Simulation summary

DFT-PBE gives Ag2PdSn (Pm, No. 6) (-0.5% biaxial strain in the (100) plane) a volume per atom of 18.2 Å^3/atom.

DFT-PBEsol gives Fe6Ge6Zr (P6/mmm, No. 191) (+1.2% biaxial strain in the (11-20) plane) a volume per atom of 13.2 Å^3/atom. Experimentally, unstrained Fe6Ge6Zr (P6/mmm) has a volume of 13.59 Å³/atom (diffraction).

MACE-MPA-0 (machine-learned potential) gives La2YSc3O9 (P3m1) a volume per atom of 13.4 Å^3/atom.

MACE-MPA-0 (machine-learned potential) predicts that GeNi4Si3 (R3, No. 146) (-1.5% biaxial strain in the (11-20) plane) has a volume per atom of 11.5 Å^3/atom.

MACE-MPA-0 (machine-learned potential) gives O5Ta2 (Pmm2, No. 25) (remark: doubtful) a volume per atom of 12.8 Å^3/atom. In the lab, O5Ta2 (Pmmm) shows a volume of 12.73 Å³/atom (diffraction).

vdW-DF-cx predicts that MgPbS2 (Cm, No. 8) (remark: doubtful) has a volume per atom of 23.1 Å^3/atom.

DFT (r2SCAN) gives cubic O3SrTi (Pm-3m, No. 221) a volume per atom of 12.0 Å^3/atom. As measured, O3SrTi (Pm-3m) has a volume of 11.85 Å³/atom (diffraction).

DFT (r2SCAN) predicts that O6Sn2TiZr (Pmm2, No. 25) (-3% uniaxial strain along [010]) has a volume per atom of 13.8 Å^3/atom.

PET-OMat-S (machine-learned potential) gives GdKMo2O6 (P4/mmm, No. 123) a volume per atom of 13.1 Å^3/atom.

PBE+D3(BJ) predicts that NbS3SeSn (P3m1, No. 156) has a volume per atom of 21.1 Å^3/atom.

DFT (r2SCAN) gives CNNbV (R3m, No. 160) (-1.6% biaxial strain in the (0001) plane) a volume per atom of 9.8 Å^3/atom.

AM05 predicts that Ag3Au (Cmmm, No. 65) has a volume per atom of 16.7 Å^3/atom.

DFT (LDA) predicts that MoSTe (R3m, No. 160) has a volume per atom of 20.3 Å^3/atom.

DFT-PBE gives Li2NbO6Ta (R3, No. 146) a volume per atom of 10.9 Å^3/atom.

PET-OMAD-S (machine-learned potential) gives CuH3K (I4/mcm, No. 140) (+3% biaxial strain in the (001) plane) a volume per atom of 11.7 Å^3/atom.

PET-OMat-S (machine-learned potential) predicts that HgMgSe2 (P3m1, No. 156) has a volume per atom of 28.8 Å^3/atom.